DFT results

r²SCAN gives tetragonal Ti2HfIr2CoGa2 in P-4m2, tetragonal a volume per atom of 14.9 Å³/atom. HSEsol gives the (110) surface of Ta3Ni2 in I4/mmm (4.5 Å film) an electronic density of states near the Fermi level (within about 0.2 eV) of 0.800 states/eV per atom. LDA+SOC gives the (0001) surface of IrZn2Ge in P63/mmc (16.4 Å film) a surface energy σ of 1.30 J m⁻². HSE06 gives cubic Hf2Zr6ON in Fm-3m, cubic a theoretical E_gap of 0.00 eV. r2SCAN+SOC gives a neutral Cu antisite on the Al site (CuAl) in tetragonal PtCu2Al in I-4m2, tetragonal (simulation box of 32 atoms) an electronic density of states near the Fermi level (within about 0.4 eV) of 0.313 states/eV per atom. LDA gives Se replacing P (SeP) (site 4 of 8) in rhombohedral In3GaP4 in R3m, rhombohedral (1 out of 24) (remark: doubtful: it includes the strain energy of another functional's geometry) a ΔE_sub of 0.19 eV. r²SCAN gives Sn substituting for Al (next to 6 Al, 3 Ta and 3 Zr) in Zr3Ta3Al2C4 in P3m1 (1 in 6) a ΔE_sub of -0.19 eV. r²SCAN gives monoclinic La4AsPSe2 in C2, monoclinic an average distance d_avg from As to the 6 nearest atoms of 3.035 Å and an average distance d_avg from P to the 6 nearest atoms of 3.006 Å. PET-OMat-S (machine-learned potential) predicts that a (11-20) slab of hexagonal Rh2Zn4GeSi in P-6m2, hexagonal (film 4.1 angstroms in thickness) has a surface energy σ of 1.14 J m⁻². HSE06 predicts that a (0 1 0) slab of orthorhombic gallium monoxide (GaO) in Immm, orthorhombic (film 9.9 angstroms in thickness) has a VBM depth below vacuum of 5.80 eV. r²SCAN predicts that monoclinic VWAs8 in C2, monoclinic has an electronic density of states near the Fermi level (within about 0.4 eV) of 0.319 states/eV per atom and a ΔH_mix relative to WAs4 (C2/c) and VAs4 (C2/c) of -5.516 meV atom⁻¹. r²SCAN gives Ge substituting for In (next to 12 Cu, 1 In and 3 Mg) in MgCu8In3 in Cm (1 in 9) an electronic density of states near the Fermi level (within about 0.4 eV) of 0.315 states/eV per atom. PBEsol gives a neutral Si-site vacancy (VSi) (5-fold site) in tetragonal La2Pt4SnSi3 in P-4m2, tetragonal (simulation box of 30 atoms) a mean outward relaxation of the nearest neighbours around the defect of 0.045 Å and a largest atomic shift in the host crystal of 0.214 Å. HSE03 gives a film, in (101) orientation, of MgTi2Ir2 (with a thickness of about 11 Å, orientation given in the ordered crystal's own axes) an electronic density of states near the Fermi level (within about 0.2 eV) of 0.561 states/eV per atom. HSE12 predicts that tetragonal Ti2ZrRh3 in P4/mmm, tetragonal has an electronic density of states near the Fermi level (within about 0.4 eV) of 0.506 states/eV per atom. PET-OMat-S (machine-learned potential) predicts that a neutral Ca-site vacancy (VCa) (next to 6 Ge) in hexagonal CaInGe in P6_3/mmc, hexagonal (36-atom supercell, elemental reference states) has an E_form of 2.42 eV. SevenNet-0 (machine-learned potential) gives a (1 0 0) slab of tetragonal YPtAu2 in I4/mmm, tetragonal (film 4.1 angstroms in thickness) a surface energy σ of 1.00 J m⁻². PBEsol gives a neutral Mg-site vacancy (VMg) (site 1 of 2) in tetragonal Mg3AgIn12 in P4/mmm, tetragonal (simulation box of 32 atoms) an electronic density of states near the Fermi level (within about 0.4 eV) of 0.436 states/eV per atom. r²SCAN predicts that a (101) film of LaPd4In2 (about 9 Å thick (on the ordered crystal's own axes)) has a theoretical E_gap of 0.00 eV. r2SCAN+D3(BJ) predicts that a neutral Te vacancy (next to 2 Hf and 1 Ta) in Hf2TaSe3Te3 in Cm (27-atom cell) has a mean outward relaxation of the nearest neighbours around the defect of 0.343 Å and a largest atomic shift in the host crystal of 0.464 Å. r²SCAN predicts that Zn substituting for Cu in Cs4Cu2SbBi in Amm2 (25% Zn) has a net spin magnetization integrated over the cell of 0.989 Bohr magnetons and a largest single-site spin moment (m_max) of 0.094 Bohr magnetons. PBEsol+SOC gives F substituting for O (site 1 of 5) in CoC14N2H18O5 in Pm (1 in 5) a net spin magnetization integrated over the cell of 1.998 Bohr magnetons, a largest single-site spin moment (m_max) of 2.287 Bohr magnetons and a maximum absolute local orbital moment of 0.247 Bohr magnetons. PET-OMat-S (machine-learned potential) gives a neutral Cd-site vacancy (VCd) (site 1 of 3) in trigonal MgCdSSe in P3m1, trigonal (48-atom supercell, elemental reference states) an E_form of 2.86 eV. MS-PBEl gives Bi replacing Ta (BiTa) in 3R-tantalum diselenide (doped with 6.25% bismuth) an electronic density of states near the Fermi level (within about 0.4 eV) of 0.517 states/eV per atom. HSE06 gives a neutral H interstitial in Al8P7As in Pm (32-atom cell) a theoretical widest band gap in the vicinity of the Fermi level of 1.456 eV and a theoretical energy gap between occupied and unoccupied states of 0.000 eV. r2SCAN0 gives Co replacing Ge (CoGe) in orthorhombic magnesium germanium nitride in Pna2_1, orthorhombic (doped with 12.5% cobalt) (remark: doubtful: the run may have ended in a false, metastable or unconverged electronic or spin state) a theoretical widest band gap in the vicinity of the Fermi level of 1.810 eV, a theoretical energy gap between occupied and unoccupied states of 1.688 eV, a net spin magnetization integrated over the cell of 3 Bohr magnetons and a largest single-site spin moment (m_max) of 2.654 Bohr magnetons. Experiment gives MgGeN2 (Pna21) a band gap of 4.28 eV (film, optical transmittance). r2SCAN+SOC predicts that Mo replacing Ta (MoTa) (next to 3 Ge, 5 Si, 2 Ta and 2 Ti) in monoclinic Ta2Ti6Si5Ge3 in Pm, monoclinic (1 out of 4) (remark: doubtful: it includes the strain energy of another functional's geometry) has a ΔE_sub of 0.42 eV. MACE-MPA-0 (machine-learned potential) gives O substituting for N (next to 1 Hf and 5 Zr) in Hf3Zr2N5 in I4/mmm (1 in 25) a ΔE_sub of -1.42 eV. r2SCAN+SOC gives a (0 1 0) slab of monoclinic La3NTeSe in P2_1/m, monoclinic (film 6.3 angstroms in thickness) (remark: doubtful: it includes the strain energy of another functional's geometry) a surface energy σ of 0.85 J m⁻². PBEsol predicts that a (1 0 0) slab of monoclinic BaAgBiS3 in P2_1/m, monoclinic (film 8.2 angstroms in thickness) has a VBM depth below vacuum of 5.00 eV. BEEF-vdW gives Ge4Si9C in Cm a theoretical E_gap of 0.00 eV. HISS predicts that a (0 1 0) slab of monoclinic LiSnBr3 in P2_1/m, monoclinic (film 8.6 angstroms in thickness) (remark: doubtful: it includes the strain energy of another functional's geometry) has a surface energy σ of 0.07 J m⁻².